Computed values

Calculations on TaO5N (space group Cmme, orthorhombic) with r²SCAN+rVV10 yield a calculated energy gap of 1.46 eV.

Calculations on Be3Te8SeO16F12 (space group Pm, monoclinic) with HSE06+D3 yield a calculated energy gap of 5.07 eV.

Calculations on HgTe (space group P4_2/mnm, tetragonal) with r²SCAN+rVV10 yield a calculated energy gap of 0.00 eV. Experiment gives HgTe (F-43m) a band gap of 0 eV (a semimetal, at an unstated temperature).

Calculations on B6Sb (space group R-3m, rhombohedral) with DFT-HSE06 yield a calculated energy gap of 2.94 eV.

With DFT-HSE06, we obtain for Mg3SbN (space group P6_3/mmc, hexagonal) a calculated energy gap of 1.66 eV. Measurements on Mg3SbN (Pm-3m) find a smallest direct gap of 1.3 eV (film, 295 K, optical absorption onset).

Calculations on VSb2 (space group I4/mcm, tetragonal) with DFT-r2SCAN yield a calculated energy gap of 0.00 eV.

With DFT-HSE06, we obtain for Cs2K2Tc2O11P2 (space group R-3m, rhombohedral) a calculated energy gap of 2.88 eV.

With DFT-r2SCAN, we obtain for MgLiCsH4 (space group P2_1, monoclinic) a calculated energy gap of 3.40 eV.